Computed values

monoclinic gallium sesquioxide
functional: r²SCANh
computed E_gap: 3.87 eV
experiment: band gap 4.7 eV (β, approximate)

B1 potassium fluoride
functional: HSE
computed E_gap: 8.36 eV
experiment: band gap 10.8 eV (rock salt, mostly low-temperature values)

α-germanium(II) telluride in #160, (11-20) surface, d_slab = 8.3 Å
functional: GGA-PBEsol
computed E_gap: 0.51 eV
experiment: bulk GeTe (R3m): optical gap 0.5 eV

BeCdZnSe3 in #156
functional: HSE06@PBE
computed E_gap: 2.02 eV

Rb3NaH4 in #221
functional: GGA-PBE
computed E_gap: 1.52 eV

In2GaAs2Sb in #44, (010) surface, d_slab = 19.3 Å
functional: HSE06+D3(BJ)
computed E_gap: 0.96 eV

germanium(IV) oxide in #141, (001) surface, d_slab = 11.4 Å
functional: GGA-PBEsol
computed E_gap: 0.00 eV
experiment: bulk GeO2 (rutile, P42/mnm): band gap 4.68 eV

BaHfN2 in #160
functional: GGA-PBE
computed E_gap: 1.81 eV
experiment: BaHfN2 (P4/nmm): band gap 2.17 eV (polycrystal, optical absorption edge)

InAlN2 in #156, (11-20) surface, d_slab = 9.9 Å
functional: HSE06@PBE
computed E_gap: 2.08 eV
experiment: Al0.5In0.5N (alloy, wurtzite, P63mc): optical gap 2.56 eV (film, sputtered on sapphire, degenerate n-type 10^20-10^21 cm-3, Burstein-Moss shifted)

CeNi2GaP in #42
functional: GGA-PBEsol
computed E_gap: 0.00 eV

Zn2GeS4 in #121, (101) surface, d_slab = 9.3 Å
functional: HSE06@PBE
computed E_gap: 3.78 eV

In2ScAlO6 in #8
functional: r²SCAN
computed E_gap: 2.81 eV

BeBrCl in #46
functional: rSCAN
computed E_gap: 6.30 eV

SrMgSe2 in P4/mmm, (110) surface, 8.9 Å film
functional: HSE06@PBE
computed E_gap: 1.80 eV

tantalum(III) nitride, (11-20) film, thickness ≈ 7 Å, Nb substituted for the outermost Ta
functional: HSE
computed E_gap: 0.00 eV

TaWMo in Amm2, (010) surface, 4.5 Å film
functional: WC
computed E_gap: 0.00 eV

BaIn4, (100) film, thickness ≈ 7 Å, Li substituted for the outermost In
functional: r²SCAN+rVV10
computed E_gap: 0.00 eV

Zn2SSe in C2
functional: PBE0@PBE
computed E_gap: 3.47 eV

CuAg3O2 in #166
functional: HSE
computed E_gap: 1.25 eV

ditantalum pentoxide in #59, (010) surface, d_slab = 6.5 Å
functional: GGA-PBEsol
computed E_gap: 1.88 eV
experiment: bulk Ta2O5 (phase not stated): band gap 3.85 eV (crystalline)

Cd2SSe in P3m1, (11-20) surface, 6.4 Å film
functional: PBE+D3(BJ)
computed E_gap: 2.01 eV

MoPt2-type VPt2 in #71, (001) surface, d_slab = 16.8 Å
functional: GGA-PBEsol
computed E_gap: 0.00 eV

Ga6Te2SSe3, sheet
functional: HSEsol
computed E_gap: 2.46 eV

β-Ge3N4 in P63/m
functional: HSE
computed E_gap: 3.24 eV